Computed values

GeBiSbTe4 (R3m), atomically thin sheet, 2 layers; PBE (remark: doubtful); E_vac − E_CBM: 5.05 eV
SnGeTe2, sheet; r²SCAN+rVV10 (remark: doubtful); E_vac − E_CBM: 3.50 eV
In2TeSe (R3m), atomically thin sheet, 1 layer; PBE+D3(BJ) (remark: doubtful); E_vac − E_CBM: 4.11 eV
4H-SnS2 (P63mc), sheet, 2 layers; LDA; E_vac − E_CBM: 5.52 eV; vs expt.: SnS2 (P-3m1): electron affinity = 4.24 eV
4H-zinc sulphide, (11-20) surface, 3.8 Å film; PBE; E_vac − E_CBM: 3.24 eV; vs expt.: ZnS (cubic, F-43m): electron affinity = 3.9 eV (298 K)
AlCl3 (aluminium chloride) (C2/m), atomically thin sheet, 1 layer; optB88-vdW; E_vac − E_CBM: 2.69 eV
InGaS2 (P63mc), sheet, 4 layers; r²SCAN+D4 (remark: doubtful); E_vac − E_CBM: 5.54 eV
3R-zirconium dichloride (R3m), atomically thin sheet, 2 layers; PBE+D3(BJ); E_vac − E_CBM: 3.10 eV
InGaN2 (Pmn21), (1 0 0) surface, 6.8 Å film; PBEsol; E_vac − E_CBM: 4.70 eV
SnO2 (tin dioxide), atomically thin sheet; HSE06; E_vac − E_CBM: 5.42 eV
AlIn5Te3Se3, atomically thin sheet; HSE06 (remark: doubtful); E_vac − E_CBM: 3.79 eV
B2AsSb (R3m), (11-20) surface, 8.9 Å film; PBEsol; E_vac − E_CBM: 4.70 eV
Cd4ZnTe5 (Imm2), (1 0 0) surface, 9.2 Å film; PBE; E_vac − E_CBM: 3.85 eV
PbCdSSe (R3m), (11-20) surface, 6.2 Å film; HSE06@PBE; E_vac − E_CBM: 2.97 eV
2H-WS2 (P63/mmc), sheet, 3 layers; r²SCAN+D3(BJ); E_vac − E_CBM: 3.96 eV; vs expt.: WS2 (R3m): electron affinity = 3.62 eV (film, 1 layer, inverse photoemission with UPS)
Al5P2As3 (Imm2), (1 0 0) surface, 5.9 Å film; HSE06@PBE; E_vac − E_CBM: 4.95 eV
Sc4GaN5 (C2/m), (1 1 0) surface, 8.9 Å film; PBE; E_vac − E_CBM: 2.62 eV
CdZn2Te3 (P3m1), (11-20) surface, 4.5 Å film; HSE06@PBE; E_vac − E_CBM: 3.03 eV
Al2GaPAs2 (Imm2), (1 0 0) surface, 4.0 Å film; HSE06@PBE; E_vac − E_CBM: 3.40 eV
Al2Si2O7, (001)-oriented slab, about 9 Å thick (on the ordered crystal's own axes), with Ga for the outermost Al; PBEsol; E_vac − E_CBM: 2.77 eV
In2Te2S (Cm), (010) surface, 4.3 Å film; LDA; E_vac − E_CBM: 4.02 eV
PbS (lead(II) sulfide), (110)-oriented slab, about 8 Å thick; HSE06; E_vac − E_CBM: 3.15 eV
GaAlO3 (R3c), (11-20) surface, 4.9 Å film; PBE; E_vac − E_CBM: 4.75 eV
Mg2SSe (R-3m), (11-20) surface, 9.4 Å film; PBEsol; E_vac − E_CBM: 3.83 eV
W2S3Se (Pmn21), atomically thin sheet, 2 layers; rev-vdW-DF2 (remark: doubtful); E_vac − E_CBM: 3.79 eV
InGaP2 (P3m1), (11-20) surface, 6.1 Å film; PBEsol; E_vac − E_CBM: 4.39 eV
rock-salt sodium bromide (Fm-3m), (1 1 0) surface, 8.4 Å film; r2SCAN; E_vac − E_CBM: 1.83 eV; vs expt.: NaBr (Fm-3m): electron affinity = 0.4 eV (experimental parameter quoted from the review by Poole et al.)
InSb (indium antimonide), (110)-oriented slab, about 12 Å thick, with Bi for the outermost Sb; r2SCAN; E_vac − E_CBM: 3.57 eV
GaAl2P3 (Imm2), (0 1 0) surface, 5.8 Å film; PBE+D3(BJ); E_vac − E_CBM: 4.99 eV
Al2BAs3 (P3m1), (11-20) surface, 7.7 Å film; SCAN; E_vac − E_CBM: 4.32 eV
GeSiO4 (P21/c), (0 0 1) surface, 4.7 Å film; PBEsol; E_vac − E_CBM: 4.00 eV
AgLiCl2 (R-3m), (10-10) surface, 7.5 Å film; r2SCAN; E_vac − E_CBM: 3.83 eV